Computed values

## PrMnSi (P4/nmm)
EV93 results
net spin moment: 1.43 μB/atom

## Sc2VZnN (P4/mmm)
DFT-HSE06 results
net spin moment: 0.41 μB/atom

## BaInFeF6 (P3m1)
r2SCAN+rVV10 results
net spin moment: 0.56 μB/atom

## wolframite-type nickel molybdate, biaxially strained by -1% in the (010) plane
DFT-HSE06 results
remark: not the ground state
net spin moment: 0.33 μB/atom

## PdIrBa$_{2}$O$_{6}$ (Fm-3m, no. 225), in the unit cell of Ba$_{2}$IrNiO$_{6}$
DFT (LDA) results
remark: doubtful: a missing or small moment may come from starting with too little spin, or none
net spin moment: 0.00 μB/atom

## CoPtNi$_{2}$ (P4/mmm, no. 123)
DFT-PBEsol results
net spin moment: 0.91 μB/atom

## AlRu$_{3}$ (Fm-3m, no. 225)
revTPSS results
net spin moment: 0.33 μB/atom

## TaFePbSrO$_{6}$ (F-43m, no. 216)
DFT-r2SCAN results
remark: not the ground state
net spin moment: 0.50 μB/atom

## NdTeSe$_{2}$O (P4/nmm, no. 129)
DFT-HSE06 results
net spin moment: 0.61 μB/atom

## FeRh2Sb (I4/mmm)
TM results
net spin moment: 0.83 μB/atom
experimental value: FeRh2Sb (phase not stated): saturation moment per atom 0.7 μB (77 K, in 7 kOe)

## MnAl (Pm-3m), -0.8% biaxial strain in the (110) plane
r2SCAN+SOC results
net spin moment: 1.64 μB/atom

## CoRhFeSi (F-43m, no. 216), uniaxial strain ε = +1% along [001]
DFT-HSE06 results
net spin moment: 1.50 μB/atom

## Pd$_{8}$Mn (I4/mmm, no. 139)
DFT-HSE06 results
net spin moment: 0.82 μB/atom

## MnCr2Se4 (P-1), -1% biaxial strain in the (001) plane
DFT-r2SCAN results
remark: doubtful
net spin moment: 0.00 μB/atom

## Ni$_{10}$PtFe (C2/m, no. 12)
optB86b-vdW results
net spin moment: 0.77 μB/atom

## SrIrF6 (R-3)
DFT-r2SCAN results
remark: doubtful: it relaxed to a cell whose proportions differ from the given one's by over 8%
net spin moment: 0.12 μB/atom

## MnGe$_{4}$ (Im-3m, no. 229)
TPSS results
net spin moment: 0.59 μB/atom

## CrSbF$_{6}$ (R-3, no. 148), +1.5% shear deformation between [1-100] and [0001]
DFT-HSE06 results
net spin moment: 0.38 μB/atom

## Al$_{3}$Co$_{2}$Rh (P4/mmm, no. 123)
DFT-r2SCAN results
net spin moment: 0.10 μB/atom

## Co2NiAl (P4/mmm)
mBEEF results
net spin moment: 0.74 μB/atom

## CoFe$_{2}$Ge (C2/m, no. 12)
HSE12s results
net spin moment: 2.09 μB/atom
experimental value: CoFe2Ge (F-43m): saturation moment per atom 1.35 μB (polycrystal, 5 K, SQUID magnetometry at 5 T)

## V$_{2}$ZrS$_{2}$Se$_{4}$ (C2/m, no. 12)
BEEF-vdW results
net spin moment: 0.23 μB/atom

## Mn$_{4}$ZrHf (F-43m, no. 216)
AM05 results
net spin moment: 0.46 μB/atom

## GaNi$_{2}$Co (P4/mmm, no. 123), uniaxial strain ε = -3% along [001]
DFT-PBEsol results
net spin moment: 0.48 μB/atom

## triiron aluminide (Fm-3m, no. 225)
revTPSS results
net spin moment: 1.50 μB/atom
experimental value: saturation moment per atom 1.3 μB

## Cd3Mn3Se4Te2 (P3m1)
HLE17 results
remark: not the ground state
net spin moment: 1.25 μB/atom

## Co$_{4}$NiNb (F-43m, no. 216), in the unit cell of NbRhCo$_{4}$
LDA (VWN) results
net spin moment: 0.63 μB/atom

## L12 PtCo$_{3}$
WC results
net spin moment: 1.41 μB/atom

## chromium tetraphosphide (Immm, no. 71)
DFT-HSE06 results
remark: doubtful: it relaxed to a cell whose proportions differ from the given one's by over 8%
net spin moment: 0.56 μB/atom

## MoCs$_{2}$OF$_{5}$ (I4mm, no. 107)
TASK results
net spin moment: 0.11 μB/atom

## CoLi$_{3}$O$_{4}$ (Cmmm, no. 65)
DFT-HSE06 results
remark: not the ground state
net spin moment: 0.25 μB/atom

## NbRu3Co2 (P-6m2)
DFT-r2SCAN results
net spin moment: 0.70 μB/atom